Within GGA-PBEsol, PdCu₄ [P4₂/m] (+1.2% isotropic strain within the (001) plane) is found to have a D(E) averaged from about 0.4 eV below to about 0.4 eV above EF of 0.316 states/eV per atom, a strain energy of 1.292 meV atom⁻¹ and an average of the two in-plane principal stresses (tension taken as positive) of 1.595 GPa. Within HSE, CaCoNiSi2 [P42/mmc] is found to have a calculated VBM–CBM gap of 0.00 eV. Ge₂Si₅ [R3m] was studied in PET-OMat-S (machine-learned potential), where its volume per atom equals 21.3 Å^3/atom. Within r²SCAN, TiSi [P213] is found to have a volume per atom of 15.2 Å^3/atom. Within HISS, Pt10SnPb [Pmmm] is found to have a D(E) averaged from about 0.4 eV below to about 0.4 eV above EF of 0.504 states/eV per atom. Within r2SCAN-L, A15 Zr3Sn [Pm-3n] is found to have a D(E) averaged from about 0.2 eV below to about 0.2 eV above EF of 1.425 states/eV per atom. ZrMnPd₆ [P4/mmm] was studied in GGA-PBEsol, where its Hill shear modulus equals 75.78 GPa, its aggregate Young's modulus Y (VRH) equals 200.2 GPa, its C11 equals 246.4 GPa, its C12 equals 153.1 GPa, its C13 equals 157.9 GPa and its C33 equals 245.0 GPa. Pt5CuP [P4/mmm] (on the lattice of Pt5AgP) was studied in r²SCAN, where its C33 equals 254.0 GPa, its C44 equals 48.51 GPa, its ν (Hill average) equals 0.361, its polycrystalline P-wave velocity equals 3.993 km/s, its transverse elastic wave velocity in the polycrystal equals 1.860 km/s and its Debye temperature derived from elastic moduli equals 249.9 K. VPt2SSe5 [P3m1] (spins ferromagnetic) was studied in mBEEF (remark: doubtful: it includes the strain energy of another functional's geometry), where its enthalpy of formation equals -0.43 eV/atom. Within BEEF-vdW, CdCo₃V₄O₁₂ [Im3̄] is found to have a calculated VBM–CBM gap of 0.00 eV. Sc₄O [Cmce] was studied in r2SCAN+rVV10 (remark: doubtful: it includes the strain energy of another functional's geometry), where its enthalpy of formation equals -1.29 eV/atom. V3HfCN3 [P4/mmm] (on the lattice of Ti3HfCN3) was studied in v2-sregTM, where its magnetization M equals 0.43 μ_B/atom. Within MACE-MPA-0+D3(BJ) (machine-learned potential), ordered Bi₂S₀.₅Te₂.₅ [Cm] is found to have a frequency of the lowest Γ-point optical mode (negative values denote imaginary frequencies) of 36.11 1/cm. Mg₃Y₂Co₂ [Cmmm] was studied in LDA (remark: doubtful: it includes the strain energy of another functional's geometry), where its enthalpy of formation equals -0.15 eV/atom. C2H6Cl5TaTe [Cmc21] was studied in r2SCAN+D3(BJ), where its volume per atom equals 17.5 Å^3/atom. In the lab, it shows a volume of 17.25 Å³/atom (100 K, diffraction). YF3 [Pmmn] was studied in HSE (remark: doubtful), where its directionally averaged hole effective mass (harmonic mean) equals 1.764 m0. Within GGA-PBEsol, Zr₄Co [Ibam] is found to have a volume per atom of 19.8 Å^3/atom. rock-salt HgS [Fm3̄m] was studied in vdW-DF-cx, where its volume per atom equals 20.7 Å^3/atom. When HgS (F-43m) is measured, the volume is 25.05 Å³/atom (diffraction). Within r2SCAN-L, A15 Ti3Ir [Pm-3n] (+1.5% uniaxial strain along [110]) (remark: doubtful: the cells may differ in a second way, such as a distortion that only some of them made, so their differences needn't come from the stated change) is found to have a D(E) averaged from about 0.2 eV below to about 0.2 eV above EF of 1.258 states/eV per atom. BaTeSe₂ [P4mm] was studied in HSE, where its volume per atom equals 31.6 Å^3/atom. Within GGA-PBEsol, Cd5OTe4 [I-4m2] (at 1 GPa) is found to have a volume per atom of 28.8 Å^3/atom. SrPb₅Te₆ [C2/m] (+3% (001) biaxial strain, out-of-plane dimension fixed) was studied in MACE-MPA-0 (machine-learned potential), where its strain energy equals 15.20 meV atom⁻¹ and its average of the two in-plane principal stresses (tension taken as positive) equals 2.025 GPa. Fe₅Ir [Cmmm] (at 7.5 GPa) was studied in r²SCAN, where its volume per atom equals 11.9 Å^3/atom. Within LDA, VFe₂Al [Fm3̄m] is found to have a calculated VBM–CBM gap of 0.00 eV. Ca₃Zn₂Ga [P3̄m1] (+1% isotropic strain within the (101̄0) plane) was studied in OFR2, where its D(E) averaged from about 0.4 eV below to about 0.4 eV above EF equals 0.567 states/eV per atom. Bi-IV was studied in HSE, where its volume per atom equals 31.6 Å^3/atom. When Bi (R-3m) is measured, the volume is 34.99 Å³/atom (4 K, diffraction). Within GGA-PBEsol, NbCoSi [F4̄3m] (constrained to the MoCoSi lattice) is found to have a largest local spin magnetic moment μ_spin of 0.000 Bohr magnetons. Within HSE, MoCo₄Al₅ [P4/mmm] (-1.2% isotropic strain within the (001) plane) is found to have a volume per atom of 11.7 Å^3/atom. Within GGA-PBEsol, Na₆CdS₄ [P6₃mc] is found to have a calculated VBM–CBM gap of 1.94 eV. Experiment gives it a band gap of 2.92 eV (diffuse reflectance). Within rVV10, S2As2O9 [P21/c] (at 0.5 GPa) is found to have a directionally averaged hole effective mass (harmonic mean) of 2.293 m0. Co₄N [Pm3̄m] (+1.5% isotropic strain within the (001) plane) was studied in r²SCAN, where its magnetization M equals 1.36 μ_B/atom. Within LMBJ, CaBi₂SiO₆ [R3] is found to have an electron effective mass m* of 0.75 m0.